formula & space group & case & functional & remark & result & lab value \\
\hline
ordered W$_{0.375}$Mo$_{0.625}$ & Pmmm & - & GGA-PBE & - & density of electronic states g(E) within roughly 0.4 eV on either side of the Fermi level 0.584 states/eV per atom & - \\
Hf$_2$Ti$_3$CN$_4$ & R3m & neutral N on the C site, 40-atom supercell & GGA-PBEsol & - & density of electronic states g(E) within roughly 0.4 eV on either side of the Fermi level 0.337 states/eV per atom & - \\
CrWCN & Pmm2 & - & r²SCAN & - & density of electronic states g(E) within roughly 0.4 eV on either side of the Fermi level 0.369 states/eV per atom & - \\
RuCo$_3$Si$_4$ & R3 & Zn atom occupying a Co lattice site, 1 in every 12 substituted & GGA-PBE & doubtful & density of electronic states g(E) within roughly 0.4 eV on either side of the Fermi level 0.398 states/eV per atom & - \\
YRu3B2 & P6/mmm & - & vdW-DF-cx & - & density of electronic states g(E) within roughly 0.4 eV on either side of the Fermi level 0.644 states/eV per atom & - \\
fcc cobalt & - & - & revTPSS & - & density of electronic states g(E) within roughly 0.4 eV on either side of the Fermi level 1.040 states/eV per atom; spin polarization near E$_F$ -72.59 %; largest atomic spin magnetic moment 1.717 μ_B & Co (cubic close-packed (fcc), nanocrystalline, Fm-3m): ordered moment 1.8 μB (film, 21.6 nm, for Co, 300 K, SQUID magnetometry) \\
PtPBr & P3m1 & - & TPSS & - & density of electronic states g(E) within roughly 0.4 eV on either side of the Fermi level 0.148 states/eV per atom & - \\
BAlSb$_2$ & R3m & - & r²SCAN & - & density of electronic states g(E) within roughly 0.4 eV on either side of the Fermi level 0.044 states/eV per atom & - \\
TaSn2SSe5 & - & sheet & GGA-PBEsol & - & density of electronic states g(E) within roughly 0.4 eV on either side of the Fermi level 0.248 states/eV per atom & - \\
Pt3S2Se4 & P3m1 & P substituting for S (site 2 of 2), 1 in 8 & r²SCAN & doubtful: the average over energy may be far from the value at the Fermi level itself, and can even change the other way & density of electronic states g(E) within roughly 0.4 eV on either side of the Fermi level 0.177 states/eV per atom & - \\
Ge$_5$C$_3$ & Cm & As atom occupying a C lattice site (site 2 of 3), 16.7% As substitution & GGA-PBE & - & density of electronic states g(E) within roughly 0.4 eV on either side of the Fermi level 0.195 states/eV per atom & - \\
Co$_3$Ni$_3$Sn$_4$Te$_3$S & Cm & - & LDA & - & density of electronic states g(E) within roughly 0.4 eV on either side of the Fermi level 0.684 states/eV per atom & - \\